A-type neodymia by r²SCAN+rVV10 → volume 15.3 A^3/atom; vs observed: Nd2O3 (P321): volume = 15.35 Å³/atom (diffraction)
Ba2Cu(AsO4)2 [C2/m, monoclinic] by r²SCAN → ΔHf -2.04 eV/atom
Pr2Ga2Ge (praseodymium gallium germanide) [Cmcm, orthorhombic], (010) surface by r²SCAN → work function 2.24 eV
Mg2IrSn intermetallic [P63/mmc, hexagonal] by r²SCAN → magnetic moment per atom 0.00 Bohr magnetons per atom
CaY2O2 (calcium yttrium oxide) [I4/mmm, tetragonal] by r²SCAN+rVV10 → ρ 3.19 g/cm3, energy relative to competing phases 85 meV/atom, cohesion energy 5.85 eV/atom, Fermi-level density of states 0.57 per eV per atom
Ca8N5 (calcium nitride) [C2/m, monoclinic] by r²SCAN → ΔHf -0.88 eV/atom
InAsSe3 [Cmc21, orthorhombic] by HSE06+D3 → theoretical band-gap energy 1.15 eV
ZnBeSi2N4 [I-4, tetragonal] by DD-r²SCANH with spin-orbit coupling → theoretical band-gap energy 5.64 eV
gallium(III) arsenide (GaAs) by r²SCAN → bulk modulus 72 GPa; vs observed: bulk modulus = 75 GPa (cubic)
Cd8TeSe7 [F-43m, cubic] by MPB, on r²SCAN with the gap of HSE06 → min. pitch of two adjacent waveguides operating at 1550 nm 1564 nm
Mg3VO4 (magnesium vanadium oxide) [I4/mmm, tetragonal] by r²SCAN+U → volume 9.5 A^3/atom
DyCrTeO6 [P-31c, trigonal] by r²SCAN+U → bulk modulus 166 GPa
LuPtSn [P-62m] by r²SCAN → volume 20.9 A^3/atom
Hf3C2O [C2/m, monoclinic] by r²SCAN+rVV10 → CIELAB a* 12, CIE b* 25, smallest principal value of ħω_p 4.90 eV, second-largest principal plasma energy ħω_p as a fraction of the largest 0.99, solar absorption efficiency of a flat surface 40 %, luminous transmittance in daylight (10 nm film) 57 %
Sr3Ag2O5 [I-4m2] by HSE → volume 16.6 A^3/atom
TiGaSi (titanium gallium silicide) [Cmcm, orthorhombic], gap: HSE06, wavelength: 365, period: 100, width: 30, height: 150 by an index that was given by hand (remark: with an index that was given by hand) → ER of the wire-grid polarizer (WGP) at 365 nm 35.2 dB, TM transmittance of the wire-grid polarizer at 365 nm 68 %, optical constant n of the film at a wavelength of 365 nm 2.64, extinction coefficient k of the film at 365 nm 3.46
Zn2SiTe4 [I-42m, tetragonal] by r²SCAN → bulk modulus 33 GPa
ZrTi2SnN (zirconium titanium tin nitride) [Cmcm, orthorhombic] by r²SCAN → theoretical band-gap energy 0.00 eV
PrHfSbO6 [P312, trigonal] by at 1064 nm, r²SCAN carried to HSE06's gap by Miller's rule → largest nonlinear optical coefficient d at 1064 nm with all waves polarised in the same direction 0.61 pm/V, Kurtz–Perry effective NLO coefficient dKP at a fundamental wavelength of 1064 nm 0.42 pm/V, NLO FOM d²/n³ (phase-matched, 1064 nm) 0.04 pm²/V²
TaNb4C4 [I4/m] by r²SCAN+rVV10, for the best-conducting or the mean polarisation (remark: above a zero of ε1 at 0.81 eV that is too damped to count) → lowest plasmon excitation energy (polarization-averaged or polarized along the best-conducting direction) 22.95 eV
Sc2MoO6 (scandium molybdenum oxide) [P42/mnm, tetragonal] by r²SCAN+U → theoretical minimum direct energy gap 2.16 eV
chalcopyrite silver gallium diselenide [I-42d, tetragonal] by r²SCAN+rVV10 → theoretical band-gap energy 0.84 eV; vs observed: band gap = 1.83 eV (direct)
CuCrSe2 [R3m] by Boltzmann equation in the hybrid HSE06 → HSE06 BTE fraction of phonon thermal conductivity arising from intermode tunneling at 300 K 6.92 %, mean relative phonon linewidth at 300 K (BTE, HSE06) 6.60 %
manganese metasilicate (MnSiO3) [C2/c, monoclinic] by r²SCAN+U → ΔHf -2.71 eV/atom; vs observed: MnSiO3 (P-1): formation enthalpy = -1320.9 kJ/mol (298 K)
ZnInAsSe [Pmn21, orthorhombic], plane: (1 0 0), donors: 5, acceptors: 5, bias: 0.3, permittivity: 19.1 by Kwant, on bands from HSE06 with spin-orbit coupling (remark: with a chosen permittivity of 19.1) → tunneling current density at 0.3 V reverse bias 5.22 log₁₀ of A/cm², zero-bias tunneling resistance -5.1 log₁₀ of Ω cm², J_peak (forward tunnelling) 3.5 log₁₀ of A/cm²
SrSn3Se4 [Cmmm], (110) surface by r²SCAN → E_vac − E_VBM 4.25 eV
Tb3Ga8 intermetallic [Immm, orthorhombic], (114) surface by r²SCAN → surface formation energy 0.86 J m⁻²
Sc2BiP (scandium bismuth phosphide) [P63/mmc, hexagonal], (10-12) surface by r²SCAN+rVV10 → work function 3.33 eV
Ca2MgPd2 [Immm] by r²SCAN → mean interband contribution to Im ε between 800 and 2500 nm 25.0, spectrally averaged (700–1350 nm) volume-normalised absorption of a small nanosphere in water 6.4 μm² per μm³, spectrally averaged (400–700 nm) volume-normalised absorption of a small nanosphere in water 34.2 μm² per μm³
silver gallium telluride (AgGaTe2) [I-42d, tetragonal] by AMSET without the carriers' screening of phonons (r²SCAN's bands fitted to HSE06's, with spin-orbit coupling) → AMSET thermopower at n = 10¹⁹ cm⁻³ and T = 600 K -126 μV/K, inverse electron lifetime due to polar phonons in the impurity-free crystal at 600 K 24.6 per ps, fraction of electron scattering due to polar phonons in the pure crystal at 600 K 90 %
Mg2GeO4 [Fd-3m] by HSE → p-type Fermi surface complexity factor calculated with the HSE06 hybrid functional 2.9, smallest eigenvalue of the HSE06 hole effective mass tensor 2.68 m_0, largest principal hole effective mass (HSE06) 2.68 m_0, minimum same-k energy spacing between the topmost valence band and the next near the valence band maximum in HSE06 0.00 eV, assured HSE06 complexity factor for holes 2.7, assured HSE06 hole DOS effective mass 4.63 m_0
HgCdTe2 (mercury cadmium telluride) [R3m, rhombohedral] by HSE → theoretical minimum direct energy gap 0.54 eV, ρ 6.68 g/cm3, energy relative to competing phases 3 meV/atom